formula & space group & measured & functional & remark & result \\
\hline
Ba$_{2}$PdNbO$_{6}$ & Fm-3m, cubic & - & DFT (r2SCAN) & - & Neel temperature 196 K; mean field temperature 329 K; Curie Weiss temperature 249 K; magnon bandwidth 499 meV \\
ScZrIn2 & Pmmm & - & DFT (r2SCAN) & - & Neel temperature 107 K; mean field temperature 233 K; Curie Weiss temperature 208 K; magnon bandwidth 343 meV; fastest magnon speed 14 km/s \\
La2CoNi3 & R-3m & - & DFT (r2SCAN) & The state that began with all its spins parallel has moments of quite other sizes, and lies 32 meV per spin above this order in r2SCAN, which is far more than in the model. So its spins don't follow the model, and none of these values can be relied on & Neel temperature 46 K; mean field temperature 77 K; Curie Weiss temperature -3.7 K; magnon bandwidth 201 meV; fastest magnon speed 65 km/s; slowest magnon speed 30 km/s \\
EuMg$_{2}$Bi$_{2}$ & P-3m1, trigonal & Néel temperature 6.7 K (by magnetic susceptibility, on a single crystal), Curie-Weiss temperature 1.31 K (give or take 0.13, a mean over directions, from the magnetic susceptibility, on a single crystal) & r2SCAN+U & - & Neel temperature 3.3 K; mean field temperature 3.9 K; Curie Weiss temperature -2.7 K; magnon bandwidth 0.38 meV \\
La$_{2}$Fe & Pnma, orthorhombic & - & DFT (r2SCAN) & - & Neel temperature 238 K; mean field temperature 312 K; Curie Weiss temperature -330 K; magnon bandwidth 101 meV; fastest magnon speed 53 km/s; slowest magnon speed 33 km/s \\
Ti$_{4}$Zn$_{3}$In & P4/mmm, tetragonal & - & DFT (r2SCAN) & - & Neel temperature 199 K; Curie Weiss temperature 288 K; fastest magnon speed 18 km/s \\
Ti2RhAu & I4/mmm & - & DFT (r2SCAN) & - & Neel temperature 133 K; fastest magnon speed 12 km/s \\
YOs$_{3}$O$_{9}$ & P2$_{1}$/m, monoclinic & - & DFT (r2SCAN) & - & Neel temperature 454 K; mean field temperature 907 K; Curie Weiss temperature -541 K; magnon bandwidth 415 meV; fastest magnon speed 57 km/s; slowest magnon speed 18 km/s \\
VRh$_{4}$Zn$_{2}$Sn & P4/mmm, tetragonal & - & DFT (r2SCAN) & - & Neel temperature 96 K; mean field temperature 117 K; Curie Weiss temperature -45 K; magnon bandwidth 58 meV \\
Cu2Br13 & P-1 & - & r2SCAN+rVV10 & - & Neel temperature 3.8 K \\
HfMnAl$_{5}$ & P4/mmm, tetragonal & - & DFT (r2SCAN) & - & Neel temperature 706 K; mean field temperature 1000 K; Curie Weiss temperature 103 K; magnon bandwidth 305 meV; fastest magnon speed 110 km/s \\
BaMnSe$_{3}$ & C2/c, monoclinic & - & DFT (r2SCAN) & - & Neel temperature 81 K; mean field temperature 125 K; Curie Weiss temperature -106 K; magnon bandwidth 25 meV; slowest magnon speed 4.2 km/s \\
La$_{4}$RuAu$_{3}$ & P4/mmm, tetragonal & - & DFT (r2SCAN) & - & Neel temperature 178 K; mean field temperature 244 K; Curie Weiss temperature 236 K; magnon bandwidth 576 meV \\
CrRh6Ga & P4/mmm & - & DFT (r2SCAN) & - & Neel temperature 199 K; mean field temperature 267 K; Curie Weiss temperature 191 K; magnon bandwidth 131 meV; fastest magnon speed 13 km/s; slowest magnon speed 10 km/s \\
Ti3Fe4Si4 & Immm & - & DFT (r2SCAN) & With all its spins parallel, the crystal lies 8.9 meV per spin above this order in r2SCAN, which is far less than in the model. So its spins don't follow the model, and none of these values can be relied on & Neel temperature 431 K; Curie Weiss temperature 605 K \\
α-MnSe & - & Néel temperature 160 K, Curie-Weiss temperature -361 K (α, magnetic susceptibility) & DFT (r2SCAN) & - & Neel temperature 128 K; mean field temperature 184 K; Curie Weiss temperature -335 K; magnon bandwidth 20 meV; fastest magnon speed 11 km/s \\
FeRh3Ga4 & P4/mmm & - & DFT (r2SCAN) & - & Neel temperature 354 K; Curie Weiss temperature -185 K \\
SnIrO$_{4}$ & Cmmm, orthorhombic & - & DFT (r2SCAN) & - & Neel temperature 85 K; fastest magnon speed 18 km/s \\
Ti2ZnIn & P4/mmm & - & DFT (r2SCAN) & - & Neel temperature 277 K; Curie Weiss temperature 274 K \\
Ag$_{2}$PdCr$_{2}$S$_{6}$ & C2/m, monoclinic & - & DFT (r2SCAN) & - & Neel temperature 105 K; mean field temperature 189 K; Curie Weiss temperature -90 K; magnon bandwidth 37 meV; fastest magnon speed 15 km/s; slowest magnon speed 3.9 km/s \\
V$_{3}$Fe & Pm-3n, cubic & - & DFT (r2SCAN) & With all its spins parallel, the crystal lies 24 meV per spin above this order in r2SCAN, which is far more than in the model. So its spins don't follow the model, and none of these values can be relied on & Neel temperature 114 K; Curie Weiss temperature 145 K \\
VMoTe$_{4}$ & Cm, monoclinic & - & DFT (r2SCAN) & - & Neel temperature 95 K; fastest magnon speed 37 km/s; slowest magnon speed 14 km/s \\
Sr$_{2}$Mn$_{2}$Si$_{2}$C & C2/m, monoclinic & - & DFT (r2SCAN) & - & Neel temperature 865 K; fastest magnon speed 59 km/s; slowest magnon speed 40 km/s \\
V$_{2}$RhIr & Cmmm, orthorhombic & - & DFT (r2SCAN) & The state that began with all its spins parallel has lost its moments, and lies 8.2 meV per spin above this order in r2SCAN, which is far less than parallel spins do in the model. So its spins don't follow the model, and none of these values can be relied on & Neel temperature 70 K; Curie Weiss temperature -26 K; fastest magnon speed 47 km/s; slowest magnon speed 26 km/s \\